Ga1 Sb1 (No. 119) by PBEsol => volume 22.8 Å³ per atom
Ag1 Se2 Te1 (No. 139) by r2SCAN => volume 23.5 Å³ per atom
Mo1 Te8 Zr1 (No. 89) by PBE => volume 30.3 Å³ per atom
Al1 Ga4 Zn3 (No. 44) by PET-MAD-S 1.6 (machine-learned potential) => volume 17.7 Å³ per atom
Al1 Ge1 H1 Sr1 (No. 156) by PET-MAD-S 1.6 (machine-learned potential) => volume 19.4 Å³ per atom
Mn6Fe6Ga2AsP (I-42m) by SevenNet-l3i5 (machine-learned potential) => volume 12.0 Å³ per atom
KYS2 (R-3m) by PBE => volume 26.2 Å³ per atom [experiment: volume 25.54 Å³/atom (293 K, diffraction)]
Ge3 P4 (No. 176) by PET-OMAD-S (machine-learned potential) => volume 22.8 Å³ per atom